Pb2In (I4/mmm) / DFT-PBEsol / density of states within about 0.2 eV of the Fermi level: 0.534 states/eV per atom / mean Fermi velocity: 11.89 10⁵ m/s
CoGe (Pm-3m), on the lattice of RuGe / DFT-PBE (remark: doubtful) / density of states within about 0.2 eV of the Fermi level: 0.479 states/eV per atom / spin polarisation near the Fermi level: 6.64 %
Co3Cu3Ni2 (Pmm2) / LAK / density of states within about 0.2 eV of the Fermi level: 0.599 states/eV per atom / spin polarisation near the Fermi level: -56.52 % / largest spin moment on one atom: 1.987 μB
Mo2Ag2Cu (I4mm) / DFT-PBEsol / density of states within about 0.2 eV of the Fermi level: 0.770 states/eV per atom
Co4InTl (P-6m2), at 6 GPa / DFT-r2SCAN / density of states within about 0.2 eV of the Fermi level: 1.246 states/eV per atom / spin polarisation near the Fermi level: -72.34 % / largest spin moment on one atom: 1.901 μB
NbS2 (P-3m1) / r2SCAN+rVV10 / density of states within about 0.2 eV of the Fermi level: 0.520 states/eV per atom / mean Fermi velocity: 5.034 10⁵ m/s
SnAs2S2Te2 (I-4m2) / DFT-r2SCAN / density of states within about 0.2 eV of the Fermi level: 0.576 states/eV per atom
WCrB8 (C2/m), (100)-plane biaxial strain: -3% / DFT-PBE / density of states within about 0.2 eV of the Fermi level: 0.101 states/eV per atom / energy relative to the unstrained cell: 30.78 meV/atom / mean in-plane stress, positive in tension: -21.06 GPa
BiRuLa2O6 (R3), at 2.5 GPa / DFT-PBE / density of states within about 0.2 eV of the Fermi level: 0.369 states/eV per atom / spin polarisation near the Fermi level: -98.71 % / largest spin moment on one atom: 0.776 μB
HfTi2Si3 (Cmmm), at 12 GPa / DFT (LDA) (remark: doubtful) / density of states within about 0.2 eV of the Fermi level: 0.455 states/eV per atom
Li3Cd (Fm-3m), uniaxial strain ε = +1.5% along [111] / SCAN (remark: doubtful: the k-mesh, or the interpolation on it, may be too coarse) / density of states within about 0.2 eV of the Fermi level: 0.423 states/eV per atom / mean Fermi velocity: 8.231 10⁵ m/s
ZrWS4 (P2/m), at 0.5 GPa / r2SCAN+rVV10 / density of states within about 0.2 eV of the Fermi level: 0.522 states/eV per atom
Au3Ag2Sn (C2/m) / DFT-PBE (remark: doubtful) / density of states within about 0.2 eV of the Fermi level: 0.251 states/eV per atom
B19 TiAu martensite / DFT-PBE / density of states within about 0.2 eV of the Fermi level: 0.871 states/eV per atom / mean Fermi velocity: 2.985 10⁵ m/s / spin polarisation near the Fermi level: 26.54 % / largest spin moment on one atom: 0.703 μB / Drude plasma energy (mean over directions): 3.898 eV / resistivity times mean free path, ρλ (mean over directions): 12.66 10⁻¹⁶ Ω m² [experiment: ordered moment 0.15 μB (orthorhombic Pmma, for Ti, neutron diffraction)]
LuGaPb (Imma) / LDA (VWN) / density of states within about 0.2 eV of the Fermi level: 0.586 states/eV per atom
rock-salt YS (Fm-3m) / optB88-vdW / density of states within about 0.2 eV of the Fermi level: 0.454 states/eV per atom / mean Fermi velocity: 8.816 10⁵ m/s
B2 TiPd (Pm-3m) / optB88-vdW / density of states within about 0.2 eV of the Fermi level: 1.610 states/eV per atom / mean Fermi velocity: 3.457 10⁵ m/s
HfV2Nb2N5 (R3m) / DFT-r2SCAN / density of states within about 0.2 eV of the Fermi level: 0.590 states/eV per atom
Sn3SiGe4 (P-43m) / rev-vdW-DF2 / density of states within about 0.2 eV of the Fermi level: 0.042 states/eV per atom
Mn2Co4TlGa (R-3m) / DFT-PBEsol / density of states within about 0.2 eV of the Fermi level: 0.786 states/eV per atom / spin polarisation near the Fermi level: 38.08 % / largest spin moment on one atom: 2.885 μB
GaAlSb2 (C2/m), (001)-plane biaxial strain: +2% / DFT-r2SCAN (remark: doubtful: the k-mesh, or the interpolation on it, may be too coarse) / density of states within about 0.2 eV of the Fermi level: 0.346 states/eV per atom / mean Fermi velocity: 9.714 10⁵ m/s
L10 NiFe / WC / density of states within about 0.2 eV of the Fermi level: 0.641 states/eV per atom / mean Fermi velocity: 4.518 10⁵ m/s / spin polarisation near the Fermi level: -40.57 % / largest spin moment on one atom: 2.652 μB [experiment: Fe0.5Ni0.5 (alloy, Fm-3m): ordered moment 2.6 μB (for Fe, neutron diffraction and magnetometry)]
δ-Ni5Ga3, uniaxial strain ε = +1% along [100] / revPBE / density of states within about 0.2 eV of the Fermi level: 0.482 states/eV per atom
BiSbTe3 (Cm) / DFT-r2SCAN (remark: doubtful) / density of states within about 0.2 eV of the Fermi level: 0.023 states/eV per atom